Computed values

Crystal	Space group	Case	Functional	Remark	Result	expt.
Ti3W4	No. 69	+0.8% uniaxial deformation along [001]	EAM (force field)	-	mean atomic volume 16.7 Å³/atom	-
InGa3Se4	No. 8	+2.25% uniaxial deformation along [100]	PBE+D3(BJ)	-	electron effective mass m* 0.11 m₀	-
Cs6Cr2O5	No. 8	+1% [100] uniaxial strain, lateral dimensions fixed	PBE	doubtful: the gap is so narrow that the bands may be crossed or inverted	calculated energy gap 0.12 eV	-
HfSSe	No. 186	pressurized to 1 GPa	LDA	-	density of electronic states g(E) within roughly 0.2 eV on either side of the Fermi level 0.174 states/eV per atom	-
PbSiGe2	P-4m2	-1% biaxial strain in the (001) plane	PET-MAD-S 1.6 (machine-learned potential)	-	strain energy E_s 1.510 meV atom⁻¹; mean biaxial stress (tension positive) -0.928 GPa	-
PrCo3Si2	No. 74	-	PBE	-	lattice constant a 6.857 Å; b lattice parameter 9.297 Å; c-axis lattice parameter 5.358 Å	-
TiSO5	Pnma	-	PBE	-	lattice constant a 11.21 Å; b lattice parameter 5.310 Å; c-axis lattice parameter 6.656 Å; mass per unit volume 2.681 g cm⁻³; average nearest-neighbor distance 1.571 Å	a = 10.953, b = 5.152, c = 6.426 Å (298 K, diffraction, on the paper's own axes); TiSO5 (orthorhombic, Pmn21): density 2.96 g/cm³
NaZn2Ge2	No. 139	-1% uniaxial deformation along [001]	PBEsol	-	wavenumber of the lowest-lying optical phonon at the Brillouin zone centre (negative if imaginary) 47.63 1/cm	-